Computed values

[SevenNet-l3i5 (machine-learned potential)] MoN (molybdenum mononitride) (P-62m): volume = 10.8 Å³ per atom; vs measured: MoN (P63mc): volume 10.01 Å³/atom (diffraction)
[optPBE-vdW] Zr3S5Te (P3m1): volume = 24.9 Å³ per atom
[PET-OMat-S (machine-learned potential)] Ti2In (Cmcm): volume = 18.6 Å³ per atom
[hybrid DFT (HSE06)] ordered Sr0.5Ca0.5RhSn (Imma): volume = 24.5 Å³ per atom
[hybrid DFT (HSE06)] Zn2HfSnO6 (R3): volume = 11.5 Å³ per atom
[DFT (PBEsol)] ordered Ga1.5Al0.5NP (Cm), +1.5% uniaxial strain along [010]: volume = 15.3 Å³ per atom
[TM] K2PbSeTe (P21/m): volume = 39.8 Å³ per atom
[DFT (PBEsol)] ScAuZn2 (Fm-3m): volume = 15.7 Å³ per atom
[PET-OMAD-S (machine-learned potential)] ordered Mg0.75Zn0.25O (C2/m), -1.5% biaxial strain in the (100) plane: volume = 9.2 Å³ per atom
[PET-OMat-S+D3(BJ) (machine-learned potential)] SbSeBr (antimony selenide bromide) (P6_3mc): volume = 29.6 Å³ per atom
[PET-OMat-S (machine-learned potential)] SiGe7 (Pmm2): volume = 23.4 Å³ per atom
[HISS] Li3BiTe4 (Cmmm): volume = 26.1 Å³ per atom